marcasite-type FeP$_2$ (Pnnm), +3% biaxial strain in the (001) plane
functional: GW (G₀W₀@PBE)
calculated energy band gap: 0.3 eV
expt.: unstrained FeP2 (C18, Pnnm): band gap 0.4 eV

Ag$_5$CuSn$_2$ (Immm)
functional: r²SCAN
DOS near E$_F$ (about ±0.2 eV): 0.308 states/eV per atom

WO$_3$ (P1), -1.5% biaxial strain in the (001) plane
functional: BLYP
remark: doubtful
conduction-band effective mass: 2.46 m0
expt.: unstrained WO3 (P21/c): electron mass 0.9 m_e (298 K, approximate value)

2H-GaP
functional: GW (G₀W₀@PBE)
calculated energy band gap: 2.0 eV
expt.: GaP (wurtzite, P63mc): band gap 2.13 eV (nanostructure, 4 K)

BiSbSe$_2$Te, 2D sheet
functional: PW91
conduction band minimum below the vacuum level: 4.8 eV

B2 NiAl (Pm-3m)
functional: MEAM (force field)
atomic volume: 12 Å³/atom
expt.: volume 11.96 Å³/atom (diffraction)

RbVFeO$_6$ (Imma)
functional: PET-OMat-S (machine-learned potential)
remark: without LO-TO splitting
maximum zone-center phonon frequency (no LO-TO splitting): 721 cm⁻¹

zinc blende Si$_{0.5}$Ge$_{0.5}$ (F$\bar{4}$3m), +0.8% biaxial strain in the (110) plane
functional: GGA-PBE
calculated smallest direct gap: 1.109 eV